First-principles data

| formula | space group | theory | computed band gap [eV] | experimental value |
|---|---|---|---|---|
| rhombohedral SbSiTe3 | R-3, rhombohedral | DD-RSH-CAM with spin-orbit coupling | 0.69 | band gap = 0.6 eV (powder, optical absorption edge) |
| chromium vanadate (CrVO<sub>4</sub>) | Cmmm, No. 65 | r²SCAN+U | 0.00 | CrVO4 (orthorhombic CrVO4-type (phase III), Cmcm): band gap = 2.62 eV (powder, 300 K, optical absorption) |